tetragonal Tl₂IBr (No. 123) by SevenNet-0 (machine-learned potential) → volume per atom 42 Å^3/atom
C15 YRh₂, (001) biaxial strain, ε = -2.25% by GGA-PBEsol → volume per atom 17 Å^3/atom; vs observed: unstrained YRh2 (Fd-3m): volume 17.49 Å³/atom (diffraction)
trigonal HfTeSe (No. 156) by optB88-vdW → volume per atom 29 Å^3/atom
monoclinic Al₃P₂As (No. 8) by DFT-LDA → volume per atom 21 Å^3/atom
Cs4HfTiCl12 (R-3m) by GGA-PBE → volume per atom 33 Å^3/atom
Sn3SrNb2O9 (P-3m1) by MACE-MPA-0 (machine-learned potential) → volume per atom 16 Å^3/atom
orthorhombic Al₂SeS (No. 31), uniaxially strained by +1.6% along [100] by PET-OMat-S (machine-learned potential) → volume per atom 26 Å^3/atom
L10 PtPd (P4/mmm) by MACE-MPA-0 (machine-learned potential) → volume per atom 15 Å^3/atom
rocksalt YSb by rev-vdW-DF2 → volume per atom 30 Å^3/atom; vs observed: volume 29.28 Å³/atom (diffraction)
hexagonal WN₂ (No. 194), uniaxially strained by +1.2% along [0001] by PET-OMat-S (machine-learned potential) → volume per atom 10 Å^3/atom; vs observed: unstrained WN2 (R-3m): volume 13.18 Å³/atom (diffraction)
rock-salt CsBr (Fm-3m) by r2SCAN meta-GGA → volume per atom 49 Å^3/atom
tetragonal CuSe (No. 129) by PBE+D3(BJ) → volume per atom 18 Å^3/atom; vs observed: CuSe (P63/mmc): volume 19.31 Å³/atom (diffraction)
hexagonal HfSiC₂ (No. 186), (101̄0) biaxial strain, ε = +1% by PBE+SOC → volume per atom 13 Å^3/atom
orthorhombic Pt₂GaSb (No. 31), (001) biaxial strain, ε = -1.2% by PET-OMAD-S (machine-learned potential) → volume per atom 18 Å^3/atom
layered perovskite Li₂SrTa₂O₇ (No. 139), (001) biaxial strain, ε = +2.4% by r2SCAN meta-GGA → volume per atom 12 Å^3/atom; vs observed: unstrained Li2SrTa2O7 (I4/mmm): volume 11.83 Å³/atom (diffraction)
La2Au4CdGe (R-3m), +1.6% biaxial strain in the (10-10) plane by GGA-PBEsol → volume per atom 22 Å^3/atom
Pt2Mo-type VNi2 (Immm) by GGA-PBEsol → volume per atom 11 Å^3/atom; vs observed: volume 11.57 Å³/atom (diffraction)
tetragonal Li₂SrGa₂ (No. 139), (001) biaxial strain, ε = +1% by GGA-PBEsol → volume per atom 22 Å^3/atom
monoclinic HfTi₃O₈ (No. 8), (100) biaxial strain, ε = -1% by PW91 → volume per atom 13 Å^3/atom
SnSi5C6 (P3m1), -1% uniaxial strain along [0001] by GFN1-xTB (tight binding) → volume per atom 12 Å^3/atom
orthorhombic K₄CuCrS₄ (No. 23), (001) biaxial strain, ε = +2% by PET-OMat-S (machine-learned potential) → volume per atom 27 Å^3/atom
orthorhombic Li₃FeN₂ (No. 72), at a pressure of 12 GPa by GGA-PBEsol → volume per atom 8 Å^3/atom
CoIr2Si6 (P-3m1), -2% uniaxial strain along [1-100] by optB86b-vdW → volume per atom 15 Å^3/atom
tetragonal Al₅P₃As₂ (No. 119) by r2SCAN meta-GGA → volume per atom 21 Å^3/atom